DFT results

| Crystal | Symmetry | Theory | Result | experiment |
|---|---|---|---|---|
| Pt2Al3 | P-3m1 | r2SCAN meta-GGA | magnetization M 0.0 μB/atom | - |
| Li2 Mo1 N2 | P6_3/mmc | r2SCAN meta-GGA | cell volume per atom 9 Å³ per atom | - |
| (10-14)-oriented Mo1 N2 Ti1 surface | R-3m | r²SCAN+rVV10 | surface energy σ 1.4 J/m2 | - |
| HfO2: monoclinic HfO2 with 1 N, 1 Si and 1 H added, and 1 O removed, in charge state +2, structure adc380 | - | Our DFT code (PBEsol) | E_rel (start = 0) -0.36 eV | - |
| As4 Cu5 Mg3 | P4mm | DFT (PBE) | cell volume per atom 16 Å³ per atom | - |
| Ge1 O12 Sr4 Ti3 | Im-3m | r2SCAN meta-GGA | cell volume per atom 12 Å³ per atom | - |
| rhombohedral yttrium oxychloride | - | an estimate of Ce³⁺'s light (PBEsol ΔSCF and a learned potential's force constants, scaled to measurement) | predicted energy of the 5d–4f luminescence of Ce³⁺ 2.92 eV | - |
| Mg2 O3 Zn1 | P-3m1 | r2SCAN meta-GGA | magnetization M 0.0 μB/atom | - |
| copper aluminum ditelluride | I-42d | HSE06+D3 | calculated Eg 2.3 eV | band gap = 2.06 eV |
| PdPb2 | P-3m1 | r2SCAN meta-GGA | formation enthalpy -0.2 eV per atom | - |
| Ca2SiO4 | Pna21 | r2SCAN meta-GGA | volumetric mass density 3.17 g/cm^3; E_coh per atom 6.19 eV per atom | density = 3.14 g/cm³ (α'L) |
| demicheleite-(Cl) (bismuth sulfochloride) | Pnma | r²SCAN+rVV10 | cell volume per atom 26 Å³ per atom | volume = 25.79 Å³/atom (diffraction) |
| α-sodium ferrite | R-3m | r²SCAN+U | calculated smallest valence-to-conduction band separation at the same k-point 2.07 eV | - |
| H–Si2Ge1–H film strained by −1.5% at a sheet hole density of 8 × 10¹² cm⁻² | - | Our DFT code (LDA, rigid bands) | Stark contribution to the band-gap shift -87 meV | - |
| tin in germanium (001) strained by +1% and exposed to hydrogen at Δμ = 0 eV | - | r2SCAN meta-GGA | surface free energy 0.410 J/m2; averaged surface stress 0.322 N/m; phase-boundary distance 0.034 eV; energy change upon segregation ΔE_seg -0.0905 eV | - |
| ordered CsSe0.5S0.5 | Pmc2_1 | r²SCAN+rVV10 | cell volume per atom 36 Å³ per atom | - |
| TiN(001) surface after addition of 2 O and 1 H and removal of 1 N (configuration 822508) | - | Our DFT code (PBEsol) | E_rel (start = 0) -0.40 eV | - |
| Ga2 Mg1 Sc2 | P4/mbm | DFT (PBE) | volumetric mass density 4.18 g/cm^3; E_hull (compound itself excluded from the hull) -17 meV atom⁻¹; E_coh per atom 3.51 eV per atom; DOS at the Fermi level 0.75 per eV per atom | - |
| Sr impurity in a 10 nm Ga18In18N36 layer | - | VASP (PBE+U) | defect energy level relative to the valence band maximum 0.7751 eV; log10(τ_SRH) -8.89 s; internal quantum efficiency at 1000 A/cm² 7.46 % | - |
| Ba5 Cl1 P3 | P6_3/mcm | r²SCAN+rVV10 | magnetization M 0.0 μB/atom | - |
| Cd2 F6 Hg1 | P-3m1 | r²SCAN+rVV10 | formation enthalpy -2.2 eV per atom | - |
| potassium trifluorostannate(II) | Pnma | HSE06 hybrid DFT | calculated Eg 4.9 eV | - |
| Au overlayer on Pt(111) | - | RPBE with the computational hydrogen electrode | η_ORR 0.834 V | - |
| Hg4SiSe6 | Cc | r²SCAN+rVV10 | volumetric mass density 7.49 g/cm^3; E_hull (compound itself excluded from the hull) 6 meV atom⁻¹; E_coh per atom 2.50 eV per atom | - |
| Ru2GaGe | P21 | r2SCAN meta-GGA | magnetization M 0.0 μB/atom | - |
| La3 Sb2 Sc1 | P-4m2 | r²SCAN+rVV10 | volumetric mass density 6.26 g/cm^3; E_hull (compound itself excluded from the hull) 79 meV atom⁻¹; E_coh per atom 4.74 eV per atom | - |
| LaIr3Si2 | P6/mmm | r²SCAN+rVV10 | formation enthalpy -1.0 eV per atom | - |
| Si: the Si(001) surface with 1 B, 1 P and 3 H added, and 1 Si removed, structure 74953f | - | Our DFT code (PBEsol) | E_rel (start = 0) -0.08 eV | - |
| Na2SnS3 | C2/c | r2SCAN meta-GGA | magnetization M 0.0 μB/atom | - |
| barium hydroxybromide | Pnma | r²SCAN+rVV10 | magnetization M 0.0 μB/atom | - |
| SrNb2O3(PO4)2 | R32 | r2SCAN meta-GGA | volumetric mass density 4.06 g/cm^3; E_hull (compound itself excluded from the hull) 15 meV atom⁻¹; E_coh per atom 6.13 eV per atom | - |
| Ga1 H1 Si1 Sr1 | P3m1 | r²SCAN+rVV10 | cell volume per atom 18 Å³ per atom | volume = 19.00 Å³/atom (diffraction) |